crystal & space group & case & theory & result & observed \\
\hline
Cd15NiSi16N32 & P1 & - & r2SCAN & shear modulus 97 GPa; Young's modulus 249 GPa & - \\
Nb5Si3B & P63/mcm & (11-20) surface & r2SCAN & work function 4.5 eV & - \\
thorium titanate & C2/c & - & HSE06 & formation energy -3.5 eV per atom & ThTi2O6 (C2/m): formation enthalpy -3097 kJ/mol (298 K, oxide melt drop solution calorimetry) \\
Mg$_{4}$Se$_{3}$S & R3m & - & DD-r²SCANH with spin-orbit coupling & calculated band gap 4.6 eV & - \\
Hf$_{3}$SiC & Cmcm & dilute solid solution of zinc & r2SCAN & heat of solution of Zn 0.06 eV; heat of solution of Zn at saturation 0.25 eV; change of volume by one atom of Zn 2.3 Å³ & - \\
CuAlSeS & Cc & - & r2SCAN & volume 20 Å³ per atom & - \\
Nb$_{3}$N$_{2}$ & R-3c & - & HSE06 & formation energy -1.1 eV per atom & - \\
Ca$_{2}$ScO$_{3}$ & Immm & - & r2SCAN & shear modulus 96 GPa; Young's modulus 234 GPa & - \\
La3Ru2B2N3 & I4/mmm & - & r2SCAN & volume 15 Å³ per atom & - \\
sodium indate & R-3m & - & r2SCAN & bulk modulus 105 GPa & - \\
Pb$_{8}$In$_{15}$GaO$_{40}$ & Cm & - & r2SCAN & net magnetic moment 0.0 μB per atom & - \\
Al2SiTe & I-42d & elements: Al and Si & r2SCAN & energy of the cheapest swap of Al and Si 2.08 eV & - \\
Ni$_{4}$FeS$_{4}$ & I-42m & - & r2SCAN & formation energy -0.4 eV per atom & - \\
Sc$_{3}$ZrO(111) surface & P4/mmm & - & r²SCAN+rVV10 & work function 3.9 eV & - \\
InSbS3 & Cmc21 & - & r²SCAN+rVV10 & formation energy -0.5 eV per atom & - \\
Ti$_{3}$Mn$_{2}$Rh & P-3m1 & - & r2SCAN & shear modulus 78 GPa; Young's modulus 202 GPa & - \\
Zr$_{5}$NbC$_{6}$ & C2/m & - & r2SCAN & volume 13 Å³ per atom & - \\
Sc$_{3}$PTe$_{3}$ & P2$_{1}$/m & - & r²SCAN+rVV10 & calculated band gap 0.0 eV & - \\
Y$_{6}$C$_{2}$N(100) surface & C2/m & - & r2SCAN & surface energy 1.0 J/m² & - \\
Pb7In16SnO40 & Fmm2 & (101) surface & r2SCAN & surface energy 0.8 J/m² & - \\
MgNbBr$_{6}$(0001) surface & P-31c & - & r²SCAN+rVV10 & ionization potential 5.8 eV & - \\
CdAl$_{4}$As$_{4}$S(11-20) surface & R3m & - & the study of adsorption in HSE06+D4 (starting from r²SCAN's structures) & adsorption energy of O by HSE06+D4 0.30 eV; adsorption energy of S by HSE06+D4 -0.30 eV; adsorption energy of O less that of S by HSE06+D4 0.602 eV & - \\
La$_{3}$Au$_{4}$(3-1-21) surface & R-3 & - & r2SCAN & work function 3.4 eV & - \\
Ti2Ga3 & P4/m & (121) surface & r2SCAN & work function 4.4 eV & - \\